formula	symmetry	method	result	experimental value
GaAs	-	optB86b-vdW	lattice parameter a 5.704 Å	a = 5.653 Å (zincblende, table headed low temperature)
Pb3O4	P42/mbc	SCAN	V/N 18.6 Å3/atom	volume = 18.20 Å³/atom (293 K, diffraction)
CuH	P63mc, hexagonal	revPBE+D3	elastic tensor component C33 186 GPa; elastic tensor component C44 38.6 GPa; elastic tensor component C66 36.7 GPa	-
LiLuF4	I41/a	BEEF-vdW	elastic tensor component C33 146 GPa; elastic tensor component C44 37.6 GPa; elastic tensor component C66 27.2 GPa	-